UAu2 (Cmmm, No. 65), +3% biaxial strain in the (001) plane by r2SCAN-L (remark: doubtful: the cells may be in different spin or electronic states, so their differences needn't come from the stated change) => DOS within ~0.4 eV of EF 1.199 states/eV per atom, largest atomic spin magnetic moment 2.917 μ_B [observed: unstrained UAu2 (P6/mmm): ordered moment 1 μB (for U, 2 K, magnetometry and neutron diffraction)]
Li2MgNi3H9 (P-3m1, No. 164), -1.5% biaxial strain in the (0001) plane by DFT-PBEsol => DOS within ~0.4 eV of EF 0.132 states/eV per atom, E_strain 1.937 meV/atom, ⟨σ∥⟩ (tension positive) -2.839 GPa
Ta2Sn2S7Se (P3m1, No. 156), at 1 GPa by DFT (LDA) => DOS within ~0.4 eV of EF 0.337 states/eV per atom
Nb10Mo (C2/m, No. 12), at 4 GPa by DFT-HSE06 => DOS within ~0.4 eV of EF 0.995 states/eV per atom
Nb3Si5C8 (P3m1, No. 156) by WC => DOS within ~0.4 eV of EF 0.348 states/eV per atom
Ti5Co2 (C2/c), -1% uniaxial strain along [010] by DFT-r2SCAN (remark: doubtful: the average over energy may be far from the value at the Fermi level itself, and can even change the other way) => DOS within ~0.4 eV of EF 0.866 states/eV per atom
SrTiNiAs2 (C2) by DFT-PBEsol => DOS within ~0.4 eV of EF 0.658 states/eV per atom, spin polarization ratio near the Fermi energy 0.14 %, largest atomic spin magnetic moment 0.041 μ_B, energy relative to the ordered I-4m2 structure 93.95 meV/atom
Nb3Mn8Zn (P3m1, No. 156) by DFT-PBEsol (remark: doubtful: the average over energy may be far from the value at the Fermi level itself, and can even change the other way) => DOS within ~0.4 eV of EF 1.168 states/eV per atom
Fe5Ge2 (Ibam, No. 72) by DFT-PBEsol => DOS within ~0.4 eV of EF 0.890 states/eV per atom, spin polarization ratio near the Fermi energy -12.57 %, largest atomic spin magnetic moment 2.345 μ_B
MnCo2Bi3S6 (C2/m) by DFT-HSE06 => DOS within ~0.4 eV of EF 0.204 states/eV per atom, spin polarization ratio near the Fermi energy 37.27 %, largest atomic spin magnetic moment 4.028 μ_B
Sr3NiBi2O9 (P-3m1, No. 164) by DFT-PBEsol => DOS within ~0.4 eV of EF 0.199 states/eV per atom
SnSTe (Aem2) by DFT (LDA) (remark: doubtful: a label or description may not fit the structure that was computed) => DOS within ~0.4 eV of EF 0.348 states/eV per atom
Hf2Ta2S5Se3 (P3m1, No. 156), at 6 GPa by DFT (LDA) => DOS within ~0.4 eV of EF 0.353 states/eV per atom
Hf3SnSe7Te (P3m1, No. 156), +0.8% biaxial strain in the (0001) plane by rev-vdW-DF2 (remark: doubtful: the average over energy may be far from the value at the Fermi level itself, and can even change the other way) => DOS within ~0.4 eV of EF 0.213 states/eV per atom
Zr5VC6 (C2/m, No. 12) by MS-PBEl => DOS within ~0.4 eV of EF 0.262 states/eV per atom
Mn4Fe8NiPd (C2, No. 5) by DFT-PBEsol (remark: doubtful) => DOS within ~0.4 eV of EF 1.232 states/eV per atom, spin polarization ratio near the Fermi energy -0.85 %, largest atomic spin magnetic moment 1.819 μ_B